DFT results

| crystal | space group | system | theory | remark | result | measured |
|---|---|---|---|---|---|---|
| InGa4AlAs6 | P3m1 | - | MACE-MPA-0 (machine-learned potential) | - | shear modulus (Hill average) 28.68 GPa; Young's modulus (Hill average) 74.42 GPa; elastic constant C11 101.9 GPa; elastic constant C12 48.31 GPa; elastic constant C13 30.08 GPa; elastic constant C33 131.0 GPa | - |
| hexagonal ordered Sn1.5Ge1.5N4 | P-6, no. 174 | - | PBEsol | doubtful: the differences between the cells may be largely numerical noise or rounding | mean electron effective mass 0.16 electron masses | - |
| monoclinic AlFe3GeMo3 | Pm, no. 6 | +1.6% biaxial strain in the (010) plane | PET-OMat-S (machine-learned potential) | - | volume 14.2 Å³ per atom | - |
| monoclinic HfN4NbTi2 | P2/m, no. 10 | - | PBEsol | - | formation energy -1.77 eV per atom | - |
| zinc blende ClCu | - | +1.5% biaxial strain in the (110) plane | CHGNet 0.3.0+D3(BJ) (machine-learned potential) | - | energy relative to the unstrained cell 2.063 meV/atom; mean in-plane stress, positive in tension 0.922 GPa | - |
| orthorhombic CsI5PbSn | Fmmm, no. 69 | -0.5% uniaxial strain along [010] | PET-OMAD-S (machine-learned potential) | - | energy relative to the unstrained cell 0.094 meV/atom; uniaxial stress, positive in tension -0.155 GPa | - |
| RuMoCN | P63mc | - | r2SCAN | - | lattice constant a 2.890 Å; lattice constant c 11.46 Å; density 8.934 g/cm³; mean distance to the nearest neighbour 2.053 Å | - |
| Si | Ia-3 | at 3 GPa | PET-MAD-S 1.6 (machine-learned potential) | - | lowest optical phonon at the zone centre (negative if imaginary) 168.7 cm⁻¹ | - |
| rock-salt PbSe | Fm-3m | +0.8% biaxial strain in the (110) plane | PBEsol | doubtful: the gap is so narrow that the bands may be crossed or inverted | calculated band gap 0.14 eV | unstrained PbSe (halite, Fm-3m): band gap = 0.27 eV |
| HoAuSn | F-43m | - | r2SCAN | - | calculated band gap 0.00 eV | - |
| monoclinic O6Si2Sn | C2, no. 5 | on the lattice of Si2GeO6 | PBEsol | - | mean distance to the nearest neighbour 1.659 Å; mean distance from the Sn site to its 4 nearest neighbours 1.933 Å | - |
| monoclinic ordered CuIn0.75Al0.25O2 | C2/m, no. 12 | +1.5% biaxial strain in the (001) plane, other dimensions held | SevenNet-l3i5 (machine-learned potential) | - | energy relative to the unstrained cell 6.375 meV/atom; mean in-plane stress, positive in tension 4.959 GPa | - |
| tetragonal Bi2GaTl | P4/mmm, no. 123 | +0.8% uniaxial strain along [100] | PBEsol | - | volume 27.7 Å³ per atom | - |
| orthorhombic Ag3Co | Pmmm, no. 47 | - | PBEsol | - | net magnetic moment 0.41 μB per atom | - |
| β′-RuTa | - | - | PW91 | - | lowest optical phonon at the zone centre (negative if imaginary) 126.0 cm⁻¹ | - |
| trigonal Al2C4Ta3Ti3 | P-3m1, no. 164 | +4.5% shear strain between [1-100] and [0001] | PBEsol | - | calculated band gap 0.00 eV | - |
| 4H-C | - | -0.8% uniaxial strain along [0001] | PET-OMat-S (machine-learned potential) | - | energy relative to the unstrained cell 1.428 meV/atom; uniaxial stress, positive in tension -10.06 GPa | - |
| orthorhombic O3VZn | Cmcm, no. 63 | - | MACE-MPA-0 (machine-learned potential) | - | volume 14.7 Å³ per atom | - |
| tetragonal HIRb2 | P4/mmm, no. 123 | at 1 GPa | MACE-MPA-0 (machine-learned potential) | - | volume 32.5 Å³ per atom | - |
| trigonal ordered W0.5Mo0.5SSe | P3m1, no. 156 | -4.5% biaxial strain in the (0001) plane | PBE+D3(BJ) | - | lattice constant a 3.069 Å; lattice constant c 12.62 Å; density 8.096 g/cm³; mean distance to the nearest neighbour 2.422 Å; shortest distance from Mo to its first shell of neighbours 2.374 Å; longest distance from Mo to its first shell of neighbours 2.502 Å | - |
| hexagonal As2I2SbTa | P-6m2, no. 187 | - | PBE+D3(BJ) | - | density of states within about 0.2 eV of the Fermi level 0.747 states/eV per atom | - |
| fcc Co | - | - | PBE | - | elastic constant C12 175.6 GPa; elastic constant C44 148.1 GPa; largest spin moment on one atom 1.692 μB | C12 = 160 GPa (298 K), C44 = 92 GPa (298 K); Co (cubic close-packed (fcc), nanocrystalline, Fm-3m): ordered moment = 1.8 μB (film, 21.6 nm, for Co, 300 K, SQUID magnetometry) |
| ScAg2 | I4/mmm | +1% uniaxial strain along [110] | r2SCAN+rVV10 | - | calculated band gap 0.00 eV | - |
| tetragonal ordered W0.5Mo0.5Ge0.25Si1.75 | P4mm, no. 99 | +2.4% biaxial strain in the (001) plane, other dimensions held | r2SCAN | - | density of states within about 0.4 eV of the Fermi level 0.102 states/eV per atom; mean in-plane stress, positive in tension 11.43 GPa | - |